DFT results

Task: estimate the GFN1-xTB (tight binding) result for trigonal Ge3C in P-3m1.
Answer: D(E) averaged from about 0.2 eV below to about 0.2 eV above EF 0.517 states/eV per atom

Task: estimate the optB86b-vdW result for orthorhombic ordered Sc0.5Al0.5N in Pna21 (remark: doubtful: it includes the strain energy of another functional's geometry).
Answer: relative total energy (R-3m phase taken as zero) 37.95 meV per atom

Task: estimate the DFT-HSE06 result for tetragonal ordered Zr0.5Ti0.5O2 in I-4m2 (fixed HfZrO4 cell).
Answer: calculated minimum direct band gap 3.781 eV
Experimentally, unstrained Zr0.5Ti0.5O2 (alloy, Pbcn) has a band gap of 3.65 eV (diffuse reflectance at room temperature).

Task: estimate the DFT-PBEsol result for orthorhombic WMoS3O in Imma.
Answer: formation energy from the elements -0.73 eV atom⁻¹

Task: estimate the LDA+SOC result for Ge3SSeTe in P3m1 (remark: doubtful: it includes the strain energy of another functional's geometry).
Answer: formation energy from the elements -0.21 eV atom⁻¹

Task: estimate the DFT-PBEsol result for rhombohedral CdPbO3 in R32.
Answer: formation energy from the elements -1.01 eV atom⁻¹

Q: What does DFT-PBE give for NaLaTi2O6 in P4/mmm?
A: The unit-cell edge length a is 3.895 Å, the unit-cell edge length c is 7.877 Å, the ρ is 4.914 g/cm^3 and the ⟨dNN⟩ is 2.099 Å.

Q: What does DFT-r2SCAN give for hcp Nb in P63/mmc?
A: The D(E) averaged from about 0.2 eV below to about 0.2 eV above EF is 1.306 states/eV per atom and the mean Fermi velocity ⟨vF⟩ is 5.001 10⁵ m/s.

Q: What does DFT (LDA) give for Tl2ClI in Amm2 (-4.5% uniaxial strain along [100], other dimensions held)?
A: The directionally averaged hole effective mass (harmonic mean) is 0.300 mₑ, the strain energy per atom is 7.935 meV per atom and the uniaxial stress σ (positive in tension) is -1.876 GPa.

Q: What does PBEsol+D3 give for orthorhombic AgInSeS in I212121 (remark: doubtful: the gap is so narrow that the bands may be crossed or inverted)?
A: The calculated minimum direct band gap is 0.105 eV.

Q: What does DFT-PBEsol give for orthorhombic CoPdNiSi6 in Imm2 (uniaxially strained by -1.6% along [010])?
A: The calculated energy gap is 0.00 eV.

Q: What does SCAN give for SnHgSTe in R3m (remark: doubtful: it includes the strain energy of another functional's geometry)?
A: The formation energy from the elements is -0.06 eV atom⁻¹.